Calculated properties

When PbSb2O6-type calcium metaantimonate is calculated with GLLB-SC, the mean electron effective mass is 0.50 m_e.
When anti-CdI2-type tantalum hemicarbide (at 20 gigapascals) is calculated with PBE, the density of states within about 0.2 eV of the Fermi level is 0.228 states/eV per atom, the Drude plasma energy (mean over directions) is 3.748 eV, the Drude plasma energy (in the basal plane) is 3.631 eV, the Drude plasma energy (along c) is 3.973 eV, the resistivity times mean free path, ρλ (mean over directions) is 21.83 10⁻¹⁶ Ω m² and the resistivity times mean free path, ρλ (in the basal plane) is 23.25 10⁻¹⁶ Ω m².
We ran MACE-MPA-0+D3(BJ) (machine-learned potential) on 3R-MoSSe in R3m (-1% biaxial strain in the (0001) plane) and found that its lowest optical phonon at the zone centre (negative if imaginary) is 199.1 cm⁻¹.
We ran r²SCAN on ilmenite CdTiO3 in R-3 and found that its volume is 12 Å³/atom. Experiment gives it a volume of 11.85 Å³/atom (diffraction).
When Ca1 O2 Se1 Ti1 in Pmm2 is calculated with PBEsol+U (remark: doubtful), the hole mass (harmonic mean over directions) is 1.570 m_e.
When ordered W0.25Mo0.75N in P-3m1 is calculated with PBE, the formation energy is -0.4 eV/atom.
When γ-cesium lead chloride is calculated with PET-MAD-S 1.6 (machine-learned potential), the volume is 34 Å³/atom. As measured, CsPbCl3 (Pm-3m) has a volume of 35.22 Å³/atom (diffraction).
When Ag2 Cu7 Ni1 Pd2 in Pmm2 is calculated with EAM (force field), the shear modulus (Hill average) is 29.31 GPa, the Young's modulus (Hill average) is 81.51 GPa, the Poisson's ratio (Hill average) is 0.390, the longitudinal speed of sound in a polycrystal is 4.115 km/s, the transverse speed of sound in a polycrystal is 1.746 km/s and the elastic Debye temperature is 247.3 K.
We ran r²SCAN on CdP2 in P21/c and found that its mean electron effective mass is 0.24 m_e.
When ordered Cd0.2Hg0.8S in I-4m2 is calculated with MACE-MPA-0+D3(BJ) (machine-learned potential), the bulk modulus is 56 GPa.
When C2 Ta1 Ti1 in P-6m2 is calculated with WC, the density of states within about 0.2 eV of the Fermi level is 0.303 states/eV per atom and the mean Fermi velocity is 5.831 10⁵ m/s.
We ran SevenNet-0 (machine-learned potential) on Nb1 O8 Ta1 V2 in Immm and found that its volume is 12 Å³/atom.
We ran PBE on rock-salt scandium arsenide in Fm-3m and found that its volume is 21 Å³/atom. In experiments on ScAs (Fm-3m), the volume is 20.39 Å³/atom (diffraction).
We ran r²SCAN on Co3S4 (tricobalt tetrasulfide) in Fd-3m ([001] axis strained uniaxially by +1.5%) and found that its volume is 14 Å³/atom. Measurements on unstrained Co3S4 (Fd-3m) find a volume of 14.91 Å³/atom (diffraction).
When Li2 Nb1 O6 V1 in R3 is calculated with HSE06, the calculated smallest direct gap is 4.076 eV.
We ran PBE on Ir1 Mo1 O5 in Amm2 ((001) biaxial strain, ε = +1.5%) and found that its lattice constant a is 3.832 Å, its lattice constant b is 3.995 Å, its lattice constant c is 12.38 Å, its density is 6.449 g/cm³, its mean distance to the nearest neighbour is 1.913 Å and its shortest distance from O to its first shell of neighbours is 1.782 Å.